| Compound | Symmetry | Case | Theory | Remark | Calculated minimum direct band gap [eV] | expt. |
|---|---|---|---|---|---|---|
| trigonal YScGaN₃ | P3m1 | - | GW (G0W0 from PBE) | - | 2.652 | - |
| hexagonal WS₂ | P6₃/mmc | under biaxial strain of +2.4% in the (0001) plane | PBE+D3(BJ) | - | 1.535 | unstrained WS2 (P63/mmc): smallest direct gap 1.97 eV (spectroscopic ellipsometry) |
| orthorhombic ordered Ga₀.₇₅Al₀.₂₅As | Amm2 | at 8 GPa | GW (G0W0 from PBE) | - | 1.758 | Ga0.75Al0.25As (alloy, F-43m): band gap 1.81 eV (film, 300 K, direct, reflectivity) |
| AlB7N8 | Pmm2 | - | r2SCAN+D3(BJ) | - | 3.244 | - |
| aphthitalite (K₁.₅Na₀.₅SO₄) | - | under biaxial strain of -1.2% in the (10-10) plane | PBE0@PBE | - | 8.415 | - |
| tetragonal AgTlI₂ | I4/mcm | +1% (001) biaxial strain, out-of-plane dimension fixed | HSE06@PBE | - | 1.863 | - |
| tetragonal AlSiGeTaO₈ | I-4m2 | - | HSE06@PBE | - | 5.988 | - |
| ScCuS2 | P3m1 | at 3 GPa | GGA-PBE | - | 1.519 | ScCuS2 (P3m1) at ambient pressure: smallest direct gap 2.3 eV (optical absorption) |
| rhombohedral ordered InGa₀.₅Al₀.₅O₃ | R3 | under biaxial strain of +3% in the (10-10) plane | HSE03 | - | 3.329 | - |
| SnSe | Cmcm | on the lattice of PbSe | HSE06@PBE | - | 0.846 | unstrained SnSe (Pnma): smallest direct gap 1.3 eV (bulk) |
| KLiH2S2 | P-4m2 | - | PBE0 | - | 4.943 | - |
| monoclinic ordered Ta₀.₅Nb₀.₅VO₅ | Pm | - | HSE06 | - | 3.434 | - |
| rock-salt SrSe | Fm-3m | at 8 GPa | HSE06@PBE | - | 3.493 | SrSe (NaCl structure, Fm-3m) at ambient pressure: smallest direct gap 4.47 eV (2 K, at X) |
| monoclinic AgInCl₄ | C2/m | under biaxial strain of -0.75% in the (100) plane | LDA (VWN) | - | 1.664 | - |
| ordered W₀.₅Mo₀.₅S₂ | - | 2D sheet, under an in-plane biaxial strain of +1.5% | WC | - | 1.557 | - |
| rhombohedral MgZn₅O₆ | R3 | - | PBE+D3(BJ) | - | 1.226 | - |
| ScAsSe₂Te | - | 2D sheet | HSE06 | - | 0.576 | - |
| trigonal MgZnAsCl | P3m1 | - | HSE06 | - | 0.392 | - |
| CaFCl | F-43m | on the lattice of PbFCl | HSE06@PBE | - | 7.605 | - |
| HfTiO4 | I-4m2 | -2.4% biaxial strain in the (001) plane, other dimensions held | revPBE | - | 2.641 | - |
| PtS2 | - | sheet | HSE06@PBE | - | 2.893 | - |
| tetragonal LaTaO₄ | P-4m2 | in the unit cell of YTaO₄ | HSE06@PBE | - | 3.795 | - |
| orthorhombic ScPb₂SbO₆ | Imm2 | under biaxial strain of -1.6% in the (100) plane | GGA-PBE | - | 2.849 | - |
| orthorhombic InGa₂P₃ | Imm2 | - | HSE06@PBE | - | 2.105 | - |
| monoclinic ZrSiN₂O | Cc | - | HSE06+D3(BJ)-ATM | - | 4.709 | - |
| SiSe2 | I-42d | - | HSE06+D3(BJ) | - | 3.510 | - |
| cubic Hf₃SnO₈ | P-43m | - | LDA | - | 4.215 | - |
| orthorhombic AlB₅As₆ | Amm2 | - | vdW-DF | doubtful: it relaxed to a cell whose proportions differ from the given one's by over 8% | 0.456 | - |
| orthorhombic MgZn₂Se₃ | Imm2 | - | RPBE | - | 1.606 | - |
| tetragonal ordered GaP₀.₂₅As₀.₅Sb₀.₂₅ | I-42m | - | GGA-PBEsol | - | 0.464 | - |
| trigonal InB₂N₃ | P3m1 | -1.2% [0001] uniaxial strain | HSEsol | - | 0.983 | - |
| Sn2S3Se | P21/m | -2.25% biaxial strain in the (001) plane, other dimensions held | LDA | - | 0.672 | - |